DFT results

Within r2SCAN meta-GGA, Sc2TaN3 (010) in Pnma, #62 is found to have an adsorption energy E_ads of H at the r2SCAN level of -0.58 eV. V3W4Mo4 in C2/m, #12 was studied in r2SCAN meta-GGA, where its magnetic moment per atom equals 0.00 μB per atom. Sc2CdO in R-3m was studied in r2SCAN meta-GGA, where its magnetic moment per atom equals 0.00 μB per atom. The (10-13) surface of SrPd2In in P63/mmc was studied in r2SCAN meta-GGA, where its γ_surf equals 0.86 J m⁻². CuAu2AsO4 in P1, #1 was studied in r2SCAN meta-GGA, where its ε_elec from r2SCAN equals 7.85. PbVO3 in P4mm was studied in r2SCAN+U, where its magnetic moment per atom equals 0.00 μB per atom. Within r2SCAN+rVV10, Y2CuSi in Amm2, #38 is found to have a bulk modulus K of 79 GPa. wurtzite cadmium telluride (21-30) in P63mc, #186 was studied in r2SCAN+rVV10, where its γ_surf equals 0.34 J m⁻². Within r2SCAN meta-GGA, Rh16TaW7O48 in Fmmm is found to have a calculated electronic band gap of 0.00 eV. Within r2SCAN+rVV10, orthorhombic SrPbO3 in Pnma is found to have a magnetic moment per atom of 0.00 μB per atom. BiCuTe2 in Pnma, #62 was studied in the study of doping limits (r2SCAN+rVV10, against HSE06's band edges), where its n-type doping limit below the conduction band minimum equals 0.25 eV, its lowest Fermi level attainable by p-type doping, referenced to the VBM equals -0.20 eV and its max(n-type doping limit below CBM, p-type doping limit above VBM) equals 0.25 eV. HgCd2SeS2 in Cmc21, #36 was studied in HSE06 hybrid DFT, where its calculated lowest direct bandgap equals 1.39 eV. Experimentally, Cu2GeS3 (Cc) has a band gap of 1.59 eV (exciton photoluminescence). monoclinic Cu2GeS3 in Cc was studied in HSE06 hybrid DFT, where its calculated electronic band gap equals 1.23 eV. Ti4N (201) in Cmmm, #65 was studied in r2SCAN meta-GGA (remark: on (201), next to Ti), where its energy of dissociatively adsorbed H2 with adjacent fragments, using the r²SCAN functional equals -2.79 eV. Within r2SCAN+rVV10, RbK2ScV2O8 (0001) in P-3m1, #164 (atoms: as cut) is found to have a semilocal ionisation potential IP = E_vac − EV of 6.10 eV and a depth of the conduction band minimum below the vacuum level in semilocal DFT of 2.58 eV. The (211) surface of La3SnN in Pm-3m was studied in r2SCAN meta-GGA, where its γ_surf equals 0.94 J m⁻². Y2Zr2N3 in C2/m was studied in r2SCAN meta-GGA, where its atomic volume equals 15.3 Å3/atom. Within r2SCAN meta-GGA, SrSiF6 (strontium hexafluorosilicate) in R-3m, #166 is found to have an atomic volume of 11.6 Å3/atom. Ti4N3 (31-1) in C2/m, #12 was studied in r2SCAN meta-GGA, where its γ_surf equals 1.70 J m⁻². Y6GeS4 in Cmcm was studied in r2SCAN+rVV10, where its E_f equals -1.91 eV per atom. YFeSi2 (001) in P21/m, #11 was studied in r2SCAN meta-GGA, where its work function equals 4.55 eV. Within r2SCAN meta-GGA, the (100) surface of BaPtSn3 in I4mm is found to have a work function of 3.74 eV. SrIr2O6 in P-31m, #162 was studied in HSE06 hybrid DFT, where its calculated lowest direct bandgap equals 1.37 eV. Experiment gives AgInS2 (I-42d) a band gap of 1.9 eV (chalcopyrite). Within HSE06 hybrid DFT, chalcopyrite silver indium sulfide in I-42d, #122 is found to have a calculated lowest direct bandgap of 1.47 eV.